[PBE+U] Pb2HfTiO6 (space group Amm2): volume per atom = 14 Å³/atom
[WC] chalcopyrite AgAlS2 (space group I-42d): volume per atom = 21 Å³/atom [experiment: volume = 20.80 Å³/atom (diffraction)]
[DFT-PBE] CaMn2Sb2 (space group No. 164): volume per atom = 26 Å³/atom
[DFT-PBEsol] rock-salt NSc: volume per atom = 11 Å³/atom [experiment: volume = 11.39 Å³/atom (diffraction)]
[DFT-PBEsol] GaPSc (space group No. 189): volume per atom = 17 Å³/atom
[DFT (LDA)] CdIn2Se2Te2 (space group No. 5), under uniaxial strain of +3% in the [100] direction: volume per atom = 31 Å³/atom
[DFT-PBEsol] HfO3Pb (space group No. 62): volume per atom = 14 Å³/atom [experiment: HfO3Pb (Pbam): volume = 14.12 Å³/atom (diffraction)]
[DFT-PBE] PbCaFeBiO6 (space group F-43m): volume per atom = 14 Å³/atom
[DFT (LDA)] MgO2Zn (space group No. 166), under uniaxial strain of -1.5% in the [11-20] direction: volume per atom = 9 Å³/atom
[DFT-PBEsol] As2TaW (space group No. 25): volume per atom = 16 Å³/atom
[PET-MAD-S 1.6 (machine-learned potential)] As3GaIn2 (space group No. 186), -1% isotropic strain within the (0001) plane: volume per atom = 26 Å³/atom
[r2SCAN+D3(BJ)] As6In7P (space group No. 146): volume per atom = 28 Å³/atom